First-principles data

## UCuGa (space group P6_3/mmc)
DFT (PBEsol) results
magnetic moment: 0.84 μB/atom

## C2H2N4O12 (space group P2_1/c), -2.4% biaxial strain in the (010) plane
PET-OMat-S+D3(BJ) (machine-learned potential) results
average volume per atom: 11.7 Å³ per atom
lab value: unstrained C2H2N4O12 (P21/c): volume = 11.43 Å³/atom (173 K, diffraction)

## NaTl2TaSe4 (space group I-42m)
HSE06 hybrid DFT results
remark: doubtful: it includes the strain energy of another functional's geometry
heat of formation: -0.81 eV per atom

## NaMnPO5 (space group P-1)
MACE-MPA-0 (machine-learned potential) results
lowest zone-center optical phonon frequency (negative if imaginary): 47.92 cm⁻¹

## NaGaCl3Br (space group Cm), Cm order with 50% unlike pairs
DFT (PBEsol) results
ρ_calc: 2.631 g cm⁻³
mean nearest-neighbour (NN) spacing: 2.333 Å

## MnAu2Sn (space group Fm-3m), +0.75% uniaxial strain along [111]
MS2 results
DOS within ~0.2 eV of EF: 0.263 states/eV per atom
average electron speed at the Fermi level: 9.056 10⁵ m/s
spin polarisation near the Fermi level: -31.35 %
maximum spin magnetic moment on a single atom: 3.987 Bohr magnetons
ΔE vs. the undeformed cell: 0.237 meV/atom
tension-positive uniaxial stress: 0.644 GPa

## HfPd6Sn (space group P4/mmm)
PBEsol+SOC results
DOS within ~0.2 eV of EF: 0.185 states/eV per atom

## ordered Cd0.75Hg0.25S (space group Amm2), -1.5% biaxial strain in the (010) plane
Stillinger-Weber (force field) results
ΔE vs. the undeformed cell: 5.949 meV/atom
half-trace of the in-plane stress tensor (compression negative): -2.409 GPa